Calculated properties

| Crystal | Symmetry | observed | Functional | Cell volume per atom [Å³ per atom] |
|---|---|---|---|---|
| CeThAsTe2 | Cmcm, orthorhombic | - | DFT-r2SCAN | 32.7 |
| YBi2HO4 | P4/mmm, tetragonal | - | DFT-r2SCAN | 15.8 |
| BaCeN2 | R-3m, rhombohedral | - | DFT-r2SCAN | 18.7 |
| Au | P63/mmc, hexagonal | Au (Fm-3m): volume = 16.88 Å³/atom (293 K, diffraction) | DFT-r2SCAN | 17.5 |
| SrCaPdO3 | Imm2, orthorhombic | - | r²SCAN+rVV10 | 13.9 |
| CsIn(SeO3)2 | R-3m | - | DFT-r2SCAN | 18.3 |
| C15 SrAl2 | - | - | DFT-PBE | 23.7 |
| andalusite (Al2SiO5) | - | volume = 10.69 Å³/atom (diffraction) | DFT-r2SCAN | 10.7 |
| Ta2O3F4 | Cmcm, orthorhombic | - | r²SCAN+rVV10 | 13.5 |
| CuGaSiTe4 | I-4, tetragonal | - | r²SCAN+rVV10 | 28.9 |
| PdS6Cl2 | P21/c | - | vdW-DF3-opt2 | 27.4 |
| KIO3 | R3c | KIO3 (P1): volume = 17.76 Å³/atom (diffraction) | DFT-r2SCAN | 17.7 |
| Ni2Pt4Al2H | Pm, monoclinic | - | DFT-r2SCAN | 12.4 |
| Ba3P2H2 | P3m1, trigonal | - | r²SCAN+rVV10 | 27.6 |
| CsSnCl3 | R3c, rhombohedral | CsSnCl3 (Pm-3m): volume = 33.35 Å³/atom (diffraction) | r²SCAN+rVV10 | 33.6 |
| Cs3Rb4GdO5 | P1, triclinic | - | DFT-r2SCAN | 26.4 |
| BaVN2 | P4/nmm, tetragonal | - | DFT-r2SCAN | 15.4 |
| Hf2Br6Cl | P-1 | - | vdW-DF-cx | 30.2 |
| Li4SiS4 | Pnma, orthorhombic | - | r²SCAN+rVV10 | 17.9 |
| NbO2Br | Pbcm | - | r²SCAN+rVV10 | 17.3 |
| Th2As3Se | P4/nmm, tetragonal | - | DFT-r2SCAN | 24.4 |
| Tl2Cu9Se6 | P21/m, monoclinic | - | DFT-r2SCAN | 19.8 |
| Li2CeN2 | P-3m1, trigonal | - | r²SCAN+rVV10 | 11.9 |
| TiWRu2P2 | P21/m | - | DFT-r2SCAN | 13.6 |